Simulation summary

formula  symmetry  case  theory  remark  result  experiment
PtPdS4  -  nanosheet  DFT-PBE  -  electron affinity 5.0 eV  -
TiSiN2O  Cc, monoclinic  (010) slab, 5.8-Å-thick slab  DFT-PBEsol  -  electron affinity 3.3 eV  -
InScGaN3  Cm, monoclinic  -  DFT-PBEsol  -  density 5.504 g/cm³; mean distance to the nearest neighbour 2.015 Å; lattice constant a 17.72 Å; lattice constant b 3.400 Å; lattice constant c 5.437 Å; β of the conventional cell 90.19 °  -
ordered Ge0.5Sn0.5Si2N4  Pm, monoclinic  -  DFT-PBEsol  -  volume 12 Å³ per atom  -
orthorhombic tridymite (SiO2)  C2221, orthorhombic  -  PBE+D3(BJ)  -  volume 13 Å³ per atom  volume = 15.08 Å³/atom (diffraction)
ordered In0.75Ga0.25Se  P3m1, trigonal  neutral Ga vacancy, 32-atom host supercell, chemical potentials taken from the elemental phases  DFT (LDA)  doubtful: it includes the strain energy of another functional's geometry  defect formation energy 2.2 eV  -
In3AlN4  Pm  neutral N vacancy (site 3 of 4), 32-atom cell  PBE+D3(BJ)  -  calculated widest gap near the Fermi level 1.345 eV; calculated gap between filled and empty levels 0.000 eV  -
Li15Si4  I-43d, cubic  neutral Si vacancy, 38-atom supercell  PBE+D4  -  density of states within about 0.4 eV of the Fermi level 0.191 states/eV per atom  -
In4NAs3  R3m, rhombohedral  (11-20) slab, 4.1-Å-thick slab  DFT-PBEsol  -  ionization potential 5.2 eV  -
GaAlS3  C2/m, monoclinic  (010) slab, 5.4-Å-thick slab  PW91  doubtful: it includes the strain energy of another functional's geometry  surface energy 0.1 J/m²  -
beta-InSe  P63/mmc, hexagonal  nanosheet, 1 layer thick  DFT (LDA)  -  calculated smallest direct gap 1.598 eV  bulk InSe (P63/mmc): band gap = 1.28 eV
ZrRuP  Pnma, orthorhombic  -  DFT (LDA)  -  density of states within about 0.4 eV of the Fermi level 0.552 states/eV per atom  -
TaMoN  P4/nmm  neutral N vacancy, 24-atom cell  DFT-PBE  -  density of states within about 0.4 eV of the Fermi level 0.400 states/eV per atom  -
GaSb  -  (110) slab, 4.3-Å-thick slab  SCAN  -  calculated smallest direct gap 1.358 eV  bulk GaSb (zincblende, F-43m): band gap = 0.75 eV (300 K, direct)
ordered CdSe0.5Te0.5  R3m, rhombohedral  neutral Cd on the Te site, 28-atom host supercell, chemical potentials taken from the elemental phases  DFT-PBE  doubtful: it includes the strain energy of another functional's geometry  defect formation energy 2.6 eV  -
Heusler FeCo2Ge  Fm-3m  -  SCAN  -  density of states within about 0.4 eV of the Fermi level 0.220 states/eV per atom; spin polarisation near the Fermi level 41.76 %; largest spin moment on one atom 3.096 μB  -